PET-OMat-S (machine-learned potential) run on SnMn5 (Cmmm) finished: lowest Γ-point phonon frequency excluding acoustic modes (imaginary reported as negative) = 134.0 cm⁻¹
WC+SOC run on TaNbW6 (P4/mmm) finished: average DOS within approximately ±0.2 eV of the Fermi level = 0.387 states/eV per atom
GGA-PBEsol run on PbGe3 (R-3m) finished: second-order elastic constant C33 = 95.85 GPa, second-order elastic constant C44 = 23.33 GPa, Hill-averaged Poisson ratio = 0.283, longitudinal acoustic velocity (polycrystalline average) = 3.621 km/s, transverse sound velocity vt of the polycrystalline aggregate = 1.993 km/s, θD^el = 220.2 K
HSE06 hybrid DFT run on Au2Hf (P6/mmm), at the lattice parameters of HfCu2 finished: lowest Γ-point phonon frequency excluding acoustic modes (imaginary reported as negative) = 22.56 cm⁻¹
AM05 run on Ag4Au2TaNbS8 (P-4m2) finished: ΔH_mix relative to Ag6TaNbS8 (P-4m2) and Au6TaNbS8 (P-4m2) = -0.418 meV atom⁻¹
r2SCAN+SOC run on CaPt3B (P-6m2) finished: cell volume per atom = 15.4 A^3/atom
PET-OMat-S (machine-learned potential) run on SrCdCu2As2 (P-3m1) finished: second-order elastic constant C44 = 14.76 GPa, Hill-averaged Poisson ratio = 0.349, longitudinal acoustic velocity (polycrystalline average) = 3.809 km/s, transverse sound velocity vt of the polycrystalline aggregate = 1.836 km/s, θD^el = 226.0 K
r2SCAN meta-GGA run on Co2ZnSi (Cmmm) finished: cell volume per atom = 10.8 A^3/atom
r2SCAN+D4 run on ordered K2Se0.5S2.5 (Cm) finished: ε∞ (isotropic average) = 4.003, orientationally averaged refractive index in the long-wavelength limit = 2.001
r2SCAN meta-GGA run on Ta2GeC (P63/mmc) finished: electrical resistivity at 300 K = 18.3 μΩ cm
r2SCAN meta-GGA run on ScZnRbBr6 (P312) finished: lowest Γ-point phonon frequency excluding acoustic modes (imaginary reported as negative) = 43.19 cm⁻¹, ε∞ (isotropic average) = 3.129, orientationally averaged refractive index in the long-wavelength limit = 1.769, optical anisotropy Δn (ne − no) = -0.184
HSE06 hybrid DFT run on PdKRbBr4 (Pmmm) finished: unit cell dimension a = 4.492 angstrom, b-axis length = 7.500 angstrom, unit-cell edge length c = 7.724 angstrom, ρ_calc = 3.514 g/cm3, mean nearest-neighbor separation = 2.754 angstrom, min. K–1NN distance = 3.471 angstrom
GGA-PBEsol run on ZnMg3CdS2Te3 (Cm), biaxial ε∥ = -2.4%, (001) plane finished: energy relative to the unstrained structure = 5.882 meV atom⁻¹, average in-plane normal stress (+ tensile, − compressive) = -1.422 GPa
OFR2 run on Ti2Ta2GeSi (P4mm), shear strain of +2.25% between the [110] and [001] directions finished: average DOS within approximately ±0.2 eV of the Fermi level = 0.536 states/eV per atom, energy relative to the unstrained structure = 1.887 meV atom⁻¹, shear stress = 1.683 GPa
r2SCAN meta-GGA run on HPbSeCl (C2/m) finished: computed minimum direct band gap = 2.162 eV
r2SCAN meta-GGA run on ZnAu4 (I4/mmm) finished: formation energy = -0.10 eV/atom
GGA-PBEsol run on AlFeMn (P4/nmm) finished: cell volume per atom = 11.4 A^3/atom
r2SCAN+D3(BJ)-ATM run on KRb3F8 (Immm) (remark: doubtful: the average over energy may be far from the value at the Fermi level itself, and can even change the other way) finished: average DOS within approximately ±0.4 eV of the Fermi level = 0.871 states/eV per atom
GGA-PBEsol run on B2 RuV (Pm-3m), biaxial ε∥ = -1%, (111) plane finished: cell volume per atom = 13.0 A^3/atom; vs observed: unstrained RuV (Pm-3m): volume = 13.37 Å³/atom (diffraction)
r2SCAN meta-GGA run on SrNiSi (P4/nmm) finished: cell volume per atom = 23.7 A^3/atom
TASK run on Ca2ZnH3O3F3 (Cm) (remark: doubtful) finished: harmonic mean of the directional hole effective masses = 5.687 m0
HSE06 hybrid DFT run on FeIr3 (R-3m) finished: total magnetic moment per atom = 1.08 Bohr magnetons per atom
r2SCAN+SOC run on Au3Nb2 (Fmmm) finished: average DOS within approximately ±0.4 eV of the Fermi level = 0.686 states/eV per atom
GGA-PBEsol run on ordered W0.5Mo0.5Rh (I4/mmm) finished: formation energy = -0.20 eV/atom
r2SCAN meta-GGA run on GaSrN (P4/nmm), uniaxial [100] strain of -1% finished: lowest Γ-point phonon frequency excluding acoustic modes (imaginary reported as negative) = 56.64 cm⁻¹
r2SCAN meta-GGA run on antiperovskite Mg3NBi, at 5 gigapascals finished: lowest Γ-point phonon frequency excluding acoustic modes (imaginary reported as negative) = 156.6 cm⁻¹, mean phonon thermal conductivity κph at a temperature of 300 K = 9.095 W/mK, isotopically pure lattice thermal conductivity κ_pure at 300 K, averaged over x, y and z = 9.335 W/mK
GGA-PBEsol run on KLiCdSe2 (I-4m2) (remark: doubtful: two programs disagree under PBEsol) finished: mean phonon thermal conductivity κph at a temperature of 300 K = 0.970 W/mK, in-plane (⊥ c) lattice thermal conductivity at 300 K = 1.147 W/mK, isotopically pure lattice thermal conductivity κ_pure at 300 K, averaged over x, y and z = 0.978 W/mK
GGA-PBEsol run on ZnBeTeSe (Pmc2_1) finished: static k value = 9.6
GGA-PBEsol run on AlNaAsH (P6_3mc), uniaxial [11-20] strain of -2% finished: static k value = 11.0
GGA-PBEsol run on Sr3SSe2 (Immm) finished: bulk modulus B0 = 48 GPa
DFT-LDA run on YCaSe2 (P4/mmm) finished: bulk modulus B0 = 76 GPa
r2SCAN meta-GGA run on AuIrSc4 (P4/mmm), at the lattice parameters of Ti4IrAu (remark: doubtful: a missing or small moment may come from starting with too little spin, or none) finished: max. atomic spin moment ms = 0.000 Bohr magnetons